Simulation summary

A15 vanadium-gallium by BLYP => ΔHf -0.10 eV atom⁻¹
Ni3(BO3)2 (space group Pnnm) by B3LYP => ΔHf -2.01 eV atom⁻¹
galena (lead sulfide) by PET-OMat (a learned potential that was trained on PBE), at its own relaxed structure and not DFT's => ΔHf -0.54 eV atom⁻¹; vs experimental value: formation enthalpy = -100.4 kJ/mol (298 K)
iridarsenite (iridium diarsenide) by r2SCAN+D3 => ΔHf -0.58 eV atom⁻¹
LaNi (space group Cmcm, #63) by rVV10 => ΔHf -0.34 eV atom⁻¹; vs experimental value: formation enthalpy = -49.6 kJ/mol (298 K, high temperature calorimetry)
monazite-type lead chromate by optB88-vdW => ΔHf -1.89 eV atom⁻¹; vs experimental value: formation enthalpy = -930.9 kJ/mol, or -1.608 eV/atom (298.15 K)
Cs2ZnGe3Te8 (space group P212121, #19) by r2SCANh => ΔHf -0.53 eV atom⁻¹
RbAuI3 (space group C2/m, #12) by PBEsol => ΔHf -0.66 eV atom⁻¹
PbCu2O2 (space group C2/c, #15) by BEEF-vdW => ΔHf -0.73 eV atom⁻¹
CoBr2 (space group P-3m1) by MS2 => ΔHf -0.57 eV atom⁻¹; vs experimental value: formation enthalpy = -55.5 kcal/mol (298 K)
β-germanium nitride (space group P63/m, #176) by PET-MAD (a learned potential that was trained on r2SCAN), at its own relaxed structure and not DFT's => ΔHf -0.16 eV atom⁻¹; vs experimental value: Ge3N4 (phase not stated): formation enthalpy = -15.1 kcal/mol (298 K)
perovskite terbium scandate by BLYP => ΔHf -3.67 eV atom⁻¹
rock-salt tantalum carbide (space group Fm-3m, #225) by r2SCAN => ΔHf -0.67 eV atom⁻¹; vs experimental value: formation enthalpy = -35 kcal/mol (298 K)
C15 LaRu2 (space group Fd-3m) by HSE06+D3 => ΔHf -0.14 eV atom⁻¹
Th2Se5 (space group Pbcn) by PBE => ΔHf -1.54 eV atom⁻¹
LiNO3 (space group R-3c) by MS2 => ΔHf -0.95 eV atom⁻¹; vs experimental value: formation enthalpy = -482.9 kJ/mol (298.15 K, National Bureau of Standards evaluation of thermochemical measurements)